Crystal, Symmetry, System, Method, Remark, Result, experimental value
La2AgCu, P4/mmm, "(110) surface, 13.1 Å film", r2SCAN+SOC, -, work function Φ 2.83 eV, -
hexagonal Ba2LaAg6(10-10) surface, "P6/mmm, No. 191", film thickness 21.6 Å, DFT-r2SCAN, -, surface energy γ 0.70 J/m2, -
FeSi-type PdAl, -, "Zr-on-Pd substitution, 1 in every 16 substituted", DFT (LDA), -, mean density of states in a window of roughly ±0.4 eV centred on E_F 0.279 states/eV per atom, -
rhombohedral NaAlPb2O6, "R3, No. 146", "Pd-on-Na substitution, 1 in every 4 substituted", AM05, "doubtful: the moment doesn't fit the electron count, so bands are partly filled on this k-mesh", net spin magnetic moment per cell 1.594 μ_B; maximum atom-resolved spin moment 1.144 μ_B, -
trigonal Zr6IrSb2, "P31m, No. 157", "neutral missing Sb atom, 27-atom host supercell, chemical potentials taken from the elemental phases", DFT-PBEsol, -, formation energy E_f 4.47 eV, -
orthorhombic BiSF, "Pnma, No. 62", -, rVV10, -, calculated E_gap 1.77 eV, -
tetragonal YAu2Ga2(100) surface, "P4/nmm, No. 129", film thickness 10.6 Å, HISS, doubtful: it includes the strain energy of another functional's geometry, surface energy γ 1.21 J/m2, -
BaSrGeO4, P21/m, "neutral O interstitial, 28-atom cell, from the pure elements", TM, doubtful: it includes the strain energy of another functional's geometry, formation energy E_f 0.55 eV, -
tetragonal TiNbWAl(110) surface, "P4mm, No. 99", film thickness 6.9 Å, DFT-r2SCAN, -, surface energy γ 2.42 J/m2, -
BaCoSO, P21/m, -, DFT-r2SCAN, -, maximum atom-resolved spin moment 2.271 μ_B, "BaCoSO (orthorhombic, BaZnSO type, Cmcm): ordered moment = 2.75 μB (for Co, neutron powder diffraction)"
hexagonal Ta2N, "P-31m, No. 162", "Bi-on-Ta substitution, 1 in every 18 substituted", TM, -, mean density of states in a window of roughly ±0.4 eV centred on E_F 0.402 states/eV per atom, -
tetragonal Y4InSe3(100) surface, "I4/mmm, No. 139", film thickness 8.7 Å, DFT-r2SCAN, -, surface energy γ 0.65 J/m2, -
TiMo2Se6, P3m1, "Te substituting for Se (site 6 of 6), 1 in 24", rVV10, -, energy of substitution 0.64 eV, -
rhombohedral CaCu2Si(10-10) surface, "R-3m, No. 166", film thickness 7.1 Å, DFT (LDA), -, calculated E_gap 0.00 eV, -
IrRh2In4, -, "(10-11) film, about 8 Å thick (on the ordered crystal's own axes), with Ga for the outermost In", DFT-r2SCAN, -, work function Φ 4.31 eV, -
CuHfP2, P4/nmm, -, SevenNet-l3i5 (machine-learned potential), -, C44 37.40 GPa; Hill-averaged Poisson ratio 0.402; longitudinal wave velocity of the polycrystalline aggregate 4.916 km/s; transverse acoustic velocity v_T in polycrystalline form 1.986 km/s; θ_D from the mean sound velocity 273.0 K, -
BaGe2, P4332, -, sX-LDA, -, calculated E_gap 0.17 eV, "BaGe2 (orthorhombic, Pnma): band gap = 1.0 eV"
monoclinic CoIrAl6, "Cm, No. 8", -, PBEsol+DMFT, -, calculated E_gap 0.00 eV, -
cubic CaF2, "Fm-3m, No. 225", "Bi-on-Ca substitution, 1 in every 8 substituted", r2SCAN+rVV10, -, calculated largest gap near E_F 5.887 eV; calculated occupied-unoccupied gap 0.000 eV, undoped CaF2 (Fm-3m): band gap = 12.5 eV
trigonal Co2Ga2Ge(10-10) surface, "P-3m1, No. 164", film thickness 6.8 Å, HISS+SOC, "doubtful: the cells may be in different spin or electronic states, so their differences needn't come from the stated change", work function Φ 4.71 eV, -
Ni9Sn2Sb, I4/mmm, "neutral Sn vacancy, 48-atom cell, from the pure elements", mBEEF, doubtful: it includes the strain energy of another functional's geometry, formation energy E_f 3.30 eV, -
MoAl5, R-3c, "Cu substituting for Mo, 1 in 8", optB88-vdW, -, mean density of states in a window of roughly ±0.4 eV centred on E_F 0.307 states/eV per atom, -
hexagonal LaZnIn, "P63mc, No. 186", "Ag-on-In substitution, 1 in every 8 substituted", vdW-DF2, doubtful: it includes the strain energy of another functional's geometry, energy of substitution 0.49 eV, -
rhombohedral Ti3Cr2C2N3, "R-3m, No. 166", "neutral missing Ti atom (next to 3 C and 3 N), 40-atom host supercell, chemical potentials taken from the elemental phases", MACE-MPA-0 (machine-learned potential), -, formation energy E_f 4.80 eV, -